Simulation summary

CdZn2Se3 (Cc) / HSE12 / average volume per atom 25 A^3/atom
Nb3Mo3PtAl (R3) / HSE06 / average volume per atom 16 A^3/atom
TaAlCu₄ (#216) / EAM (force field) / average volume per atom 14 A^3/atom
TiCu₃ (#194) / r2SCAN+SOC / average volume per atom 13 A^3/atom
Ce₃Ni₂O₆ (#139) / PBEsol / average volume per atom 12 A^3/atom
MnNiGa (#194) / HSE06 (remark: doubtful) / average volume per atom 13 A^3/atom
YMoO3 (Pnma) / CHGNet 0.3.0 (machine-learned potential) (remark: not the ground state) / average volume per atom 13 A^3/atom
CsBrF2 (R-3m), +1.5% biaxial strain in the (0001) plane / PBEsol / average volume per atom 24 A^3/atom
Ti₂AlN MAX phase, uniaxial strain ε = -2% along [11̄00] / HISS / average volume per atom 13 A^3/atom
3R-MoTe2 (R3m), +1.5% biaxial strain in the (0001) plane / rev-vdW-DF2 / average volume per atom 26 A^3/atom; vs experimental value: unstrained MoTe2 (P63/mmc): volume = 24.96 Å³/atom (diffraction)
B19′ TiPd / MACE-MPA-0 (machine-learned potential) (remark: doubtful) / average volume per atom 16 A^3/atom; vs experimental value: TiPd (Pm-3m): volume = 16.08 Å³/atom (diffraction)
SrLaPd₄As₄ (#65) / r2SCAN / average volume per atom 20 A^3/atom